First-principles data

| crystal | space group | method | volume [Å³ per atom] | expt. |
|---|---|---|---|---|
| C15 CaAl2 | Fd-3m | DFT (LDA) | 20.2 | volume 21.49 Å³/atom (diffraction) |